With GGA-PBE, we obtain for KZnSb (P4/nmm) a volume per atom of 30 Å3/atom. In experiments on KZnSb (P63/mmc), the volume is 31.24 Å³/atom (diffraction).
Calculations on K2NaGaH6 (Fm-3m) with r2SCANh yield a volume per atom of 13 Å3/atom.
With r²SCAN, we obtain for PaAl4 (Imma) a volume per atom of 19 Å3/atom.
Calculations on CrSI (Pmmn) with r2SCAN+rVV10 yield a volume per atom of 26 Å3/atom.
Calculations on double perovskite cesium sodium lanthanum chloride with r2SCAN+rVV10 yield a volume per atom of 32 Å3/atom.
Calculations on Hf4Os2Ir5Ge6 (I4/mmm) with r²SCAN yield a volume per atom of 16 Å3/atom.
Calculations on KPdTaSe3 (Cmcm) with optB86b-vdW yield a volume per atom of 23 Å3/atom.
Calculations on Cs3Si2Cl11 (P-42m) with r2SCAN+rVV10 yield a volume per atom of 33 Å3/atom.
With r²SCAN, we obtain for ScZnGa (P63mc) a volume per atom of 17 Å3/atom.
With r²SCAN, we obtain for Tl4PbTe3 (I4/mcm) a volume per atom of 33 Å3/atom. In experiments on it, the volume is 31.96 Å³/atom (diffraction).
Calculations on Sr2LaTi2O7 (I4mm) with r²SCAN yield a volume per atom of 13 Å3/atom.
Calculations on U2Co2In (P4/mbm) with r²SCAN yield a volume per atom of 19 Å3/atom.
With r2SCAN+rVV10, we obtain for ordered W0.5Mo0.5SeS (P-6m2) a volume per atom of 19 Å3/atom.
With r2SCAN+rVV10, we obtain for NaFeP (P4/nmm) a volume per atom of 17 Å3/atom.
With r2SCAN+rVV10, we obtain for Tl3SbS4 (I-43m) a volume per atom of 28 Å3/atom. Experiment gives Tl3SbS4 (P1) a volume of 27.74 Å³/atom (diffraction).
Calculations on Mn5O4F2 (C2) with r2SCAN+U yield a volume per atom of 13 Å3/atom.
With GGA-PBE, we obtain for BaI2O6 (C2/c) a volume per atom of 20 Å3/atom.
Calculations on vacancy-ordered double perovskite cesium hexachlorohafnate with GGA-PBE yield a volume per atom of 35 Å3/atom.
Calculations on lead(II) selenide (PbSe) (I4/m) with r2SCAN+rVV10 yield a volume per atom of 32 Å3/atom. Measurements on PbSe (Fm-3m) find a volume of 28.67 Å³/atom (298 K, diffraction).
With r²SCAN, we obtain for La2Ir2In (Cmmm) a volume per atom of 25 Å3/atom.
Calculations on KSnAs (P63mc) with GGA-PBE yield a volume per atom of 33 Å3/atom. In experiments on KSnAs (P63mc), the volume is 31.13 Å³/atom (diffraction).
With r2SCAN+U, we obtain for NaMnVO4 (P-3) a volume per atom of 14 Å3/atom. Experimentally, NaMnVO4 (Pnma) has a volume of 12.49 Å³/atom (293 K, diffraction).
With r2SCAN+rVV10, we obtain for calcium triphosphide (CaP3) (P-1) a volume per atom of 20 Å3/atom.
Calculations on ThRhGe (I41md) with r²SCAN yield a volume per atom of 22 Å3/atom.